Computed values

PET-OMat-S (machine-learned potential) gives GaW3N in No. 221 (-2.4% axial strain in the [001] direction) a volume of 14 Å3/atom.
PBE+D3(BJ) gives GaIn3Se2S2 in No. 160 (under biaxial strain of +3% in the (0001) plane) a volume of 27 Å3/atom.
LDA gives hcp Al in No. 194 a volume of 16 Å3/atom. Experimentally, Al (Fm-3m) has a volume of 16.60 Å³/atom (diffraction).
PBE predicts that AgLi2Sb in No. 63 (under biaxial strain of +2.4% in the (001) plane) has a volume of 21 Å3/atom. When unstrained AgLi2Sb (F-43m) is measured, the volume is 17.83 Å³/atom (diffraction).
PET-OMAD-S+D3(BJ) (machine-learned potential) predicts that Cd2AsCl in P3m1 (+1.2% biaxial strain in the (0001) plane) (remark: doubtful: it relaxed to a cell whose proportions differ from the given one's by over 8%) has a volume of 27 Å3/atom.
PBEsol predicts that GaB2N3 in Imm2 (-1.6% biaxial strain in the (001) plane) has a volume of 7 Å3/atom.
LDA predicts that SnGe3 in No. 156 (+1.2% axial strain in the [0001] direction) has a volume of 26 Å3/atom.
PBEsol gives W2CGe in No. 194 a volume of 13 Å3/atom.
MACE-MPA-0 (machine-learned potential) gives TiCrN2 in No. 194 a volume of 9 Å3/atom.
revPBE predicts that wurtzite AlAs in No. 186 has a volume of 24 Å3/atom. As measured, AlAs (F-43m) has a volume of 22.67 Å³/atom (diffraction).
PBE+D3(BJ) predicts that ReMoS4 in No. 164 (at p = 2 GPa) has a volume of 16 Å3/atom.
PET-MAD-S 1.6 (machine-learned potential) gives alpha-Al2S3 (under biaxial strain of -1% in the (0001) plane) a volume of 21 Å3/atom.